| Compound | Symmetry | System | lab value | Method | Remark | Result |
|---|---|---|---|---|---|---|
| chalcopyrite AgAlSe2 | - | - | band gap 2.55 eV | DD-RSH-CAM with spin-orbit coupling | - | calculated energy band gap 2.90 eV |
| Ta2N3 | Ia-3 | - | - | r2SCAN | the magnetic order is undecided | magnetic moment 0.06 μB per atom |
| ZnSnAsP | Cc, no. 9 | - | - | HSE06 | - | calculated energy band gap 1.21 eV |
| ThSnGe | Cmcm | (001) surface | - | r²SCAN+rVV10 | - | work function 3.87 eV |
| HfSnO4 | Cmmm, no. 65 | - | - | r2SCAN | - | elongation of the Wulff shape 1.193; flatness of the equilibrium crystal habit 1.14; fractional area of the dominant set of symmetry-equivalent faces on the Wulff polyhedron 37 %; weighted surface energy of the Wulff shape 1.50 J/m2; formation energy of a 5 nm nanoparticle -2.674 eV atom⁻¹; equilibrium crystal shape (ECS) sphericity Ψ 0.93 |
| Cr2TeO6 | P42/mnm, no. 136 | - | - | HSE06 (on a learned potential's structures, which DFT didn't relax again where its forces were small, with any size correction from that potential's own relaxations, and in HSE06's lattice) | - | HSE06-calculated migration energy Em of Cu_i along the easiest route 1.199 eV |
| rhombohedral PrZnPO | - | - | - | r2SCAN | - | cell volume per atom 18.1 A^3/atom |
| Pb3Ti2O7 | I4/mmm | - | - | vdW-DF-cx | - | magnetic moment 0.00 μB per atom |
| Ba3SiO5 | I4/mcm, no. 140 | - | - | HSE06 | - | calculated smallest valence-to-conduction band separation at the same k-point 5.07 eV; calculated E_gap with SO coupling 5.01 eV; density 5.76 g cm⁻³; formation energy with respect to competing phases -1 meV atom⁻¹ |
| C2S2F4 | Pbca, no. 61 | arsenic atom occupying a sulfur lattice site (As(S)) | - | the study of a defect (r²SCAN+rVV10, against HSE06's band edges) | - | defect formation energy at mid-gap under the most favorable growth conditions 2.94 eV; E_form (lowest-energy defect site, midgap EF, growth conditions favouring the defect) 2.94 eV |
| ScMnSi | P-62m, no. 189 | - | - | r2SCAN | - | shear modulus 74 GPa; modulus of elasticity in tension 176 GPa |
| Hf6Al2N | Fm-3m, no. 225 | - | - | r2SCAN | - | calculated energy band gap 0.00 eV |